compound  symmetry  system  theory  remark  atomic volume [Å3/atom]  experimental value
C6H8O2  C2/c  under an applied pressure of 2 GPa  rVV10  -  7.9  C6H8O2 (C2/c) at ambient pressure: volume 9.31 Å³/atom (150 K, diffraction)
Ca4GeTe2S3  C2  -1.6% strain applied along the [100] axis  r²SCAN  -  26.5  -
NiAuPd3In  P-6m2  -  r²SCAN  -  15.7  -
2H-ZnS  -  -  PET-OMat-S (machine-learned potential)  -  20.2  volume 19.81 Å³/atom (diffraction)
Cs2UO2Cl4  C2/m  (010) plane strained biaxially by +3%  r²SCAN  -  30.8  unstrained Cs2UO2Cl4 (C2/m): volume 29.24 Å³/atom (diffraction)
GaSF  P3m1  under an applied pressure of 0.5 GPa  HSE06+D3  -  19.2  -
Sb2STe2  Cm  under an applied pressure of 6 GPa  r2SCAN+D3(BJ)  -  25.7  -
CrCd3  Pm-3m  -  MS0  not the ground state  19.4  -
MnCoP2  P4/mmm  under an applied pressure of 6 GPa  MACE-MPA-0 (machine-learned potential)  -  9.8  -
Pt2Pd2Ni5  C2/m  -  GGA-PBEsol  -  12.5  -
Y3Zn2Ga  P-3m1  (0001) plane strained biaxially by +1.6%  r²SCAN  -  23.3  -
MgRh4In3  Cmmm  -  PET-OMAD-S (machine-learned potential)  -  15.8  -